PBE predicts that triclinic B1 I3 Li4 O2 (P1, No. 1) has a volume of 26.7 Å³ per atom.

vdW-DF-cx gives tetragonal Ca2 S1 Se2 Sr1 (I4mm, No. 107) a volume of 26.1 Å³ per atom.

HSEsol predicts that Ba5Nb4S15 (P63/mmc) has a volume of 23.5 Å³ per atom.

r²SCAN+rVV10 predicts that tetragonal Na2CaCl4 (sodium calcium chloride) (I-42d, No. 122) has a volume of 22.6 Å³ per atom.

PBE gives monoclinic Hf-Ni compound Hf2Ni7 (C2/m, No. 12) a volume of 12.8 Å³ per atom.

r²SCAN+D4 predicts that rhombohedral Cl7 H3 N1 Sb1 (R3, No. 146) has a volume of 20.5 Å³ per atom.

r²SCAN gives BaHB2O4(OH) (P1) a volume of 10.7 Å³ per atom. In experiments on BaHB2O4(OH) (P2/c), the volume is 9.91 Å³/atom (293 K, diffraction).

r²SCAN predicts that half-Heusler ScAuSn has a volume of 22.5 Å³ per atom. Experimentally, it has a volume of 22.04 Å³/atom (diffraction).

r²SCAN predicts that tetragonal Ta-Fe-Ni compound Ta6Fe2Ni (I4/mcm, No. 140) has a volume of 15.5 Å³ per atom.

r²SCAN gives K4CuO4 (I4/m) a volume of 17.8 Å³ per atom.

r²SCAN gives monoclinic Ni1 O4 Te1 (P21/c, No. 14) a volume of 10.9 Å³ per atom.

r²SCAN predicts that LiCr2F6 (C2/c) has a volume of 11.0 Å³ per atom.

r²SCAN+U+rVV10 gives rhombohedral Br6 Mn1 Te1 (R3, No. 146) a volume of 30.9 Å³ per atom.

r²SCAN gives hexagonal La3HfSb5 (lanthanum hafnium antimonide) (P63/mcm, No. 193) a volume of 28.8 Å³ per atom.

r²SCAN predicts that LiNbO3-type lithium osmate (R3c, No. 161) has a volume of 9.8 Å³ per atom.

r²SCAN predicts that tetragonal Cs2SrTa2O7 (cesium strontium tantalum oxide) (I4/mmm, No. 139) has a volume of 16.2 Å³ per atom.

PBE predicts that orthorhombic BaCrSe2 (barium chromium selenide) (Cmcm, No. 63) has a volume of 28.7 Å³ per atom.

r²SCAN predicts that LaNi2Al2 (I4/mmm) has a volume of 18.0 Å³ per atom.

r²SCAN predicts that EuBe2Si2O7 (C2) has a volume of 10.7 Å³ per atom.

r²SCAN+rVV10 predicts that monoclinic H1 Li1 O2 Pb1 (Pc, No. 7) has a volume of 13.9 Å³ per atom.

PBE predicts that tetragonal FeHfTaO6 (iron hafnium tantalum oxide) (P42nm, No. 102) has a volume of 11.9 Å³ per atom.

r²SCAN gives Sr5Cr3Ru3O17 (Cm) a volume of 12.4 Å³ per atom.

PBE predicts that tetragonal Sc2Ir5B3 (scandium iridium boride) (P4/mbm, No. 127) has a volume of 13.3 Å³ per atom.

HSE06 predicts that monoclinic Be1 C1 F1 Li1 O3 (Cc, No. 9) has a volume of 11.0 Å³ per atom.